Crystal & Symmetry & System & Functional & Remark & Result & observed \\
\hline
rhombohedral Sb$_{4}$Te$_{3}$ & R$\bar{3}$m & - & DFT (LDA) & - & calculated energy of the lowest unoccupied state relative to the highest occupied state 0.000 eV & - \\
tetragonal ScPd$_{7}$Ge$_{2}$ & I4/mmm & (1 0 0) facet, 4.0 Å film & SevenNet-l3i5 (machine-learned potential) & - & surface energy σ 1.14 J m-2 & - \\
WO2 & Fm-3m & (110) surface, 3.5 Å film & DFT-PBEsol & - & surface energy σ 1.01 J m-2 & - \\
trigonal Mn$_{2}$CoO$_{6}$ & P$\bar{3}$1m & - & rVV10 & doubtful & lowest zone-centre optic mode frequency (negative when imaginary) 174.1 cm-1 & - \\
tetragonal copper selenophosphate (Cu$_{3}$PSe$_{4}$) & I$\bar{4}$2m & Ge substitutional on P ($\mathrm{Ge_{P}}$), 1 in 4 & DFT-HSE06 & - & calculated maximum gap around the Fermi energy 0.692 eV; calculated energy of the lowest unoccupied state relative to the highest occupied state 0.000 eV & undoped Cu3PSe4 (Pmn21): band gap = 1.35 eV (optical band gap) \\
orthorhombic GeSi$_{2}$C$_{2}$Sn & Pmm2 & - & DFT-r2SCAN & - & lattice parameter a 3.146 angstrom; length of lattice vector b 11.51 angstrom; c-axis lattice parameter 4.905 angstrom & - \\
Ca$_{3}$Ga$_{4}$Si$_{2}$ & - & (110) slab, about 8 Å thick (on the ordered crystal's own axes), with Y for the outermost Ca & vdW-DF-C09 & - & E$_{vac}$ − E$_{F}$ 3.99 eV & - \\
trigonal BaYPt$_{2}$P$_{2}$ & P$\bar{3}$m1 & neutral interstitial P ($\mathrm{P_{i}}$), 24-atom cell, from the pure elements & mBEEF & doubtful: it includes the strain energy of another functional's geometry & formation energy 1.79 eV & - \\
Cs2SCl4Br2 & I4/mmm & - & DFT-r2SCAN & - & V/N 31.9 Å³/atom & - \\
hexagonal CaPt$_{3}$B & P$\bar{6}$m2 & - & vdW-DF3-opt2 & - & electronic DOS in a window of about ±0.4 eV centered on the Fermi energy 0.220 states/eV per atom & - \\
tetragonal W$_{2}$CoPt & I4/mmm & (1 0 0) facet, 7.5 Å film & r²SCAN+rVV10 & - & surface energy σ 3.59 J m-2 & - \\
hexagonal Mg$_{3}$Ga & P$\bar{6}$m2 & neutral interstitial H ($\mathrm{H_{i}}$), 48-atom cell & PBEsol+D3(BJ) & doubtful & electronic DOS in a window of about ±0.4 eV centered on the Fermi energy 0.414 states/eV per atom & - \\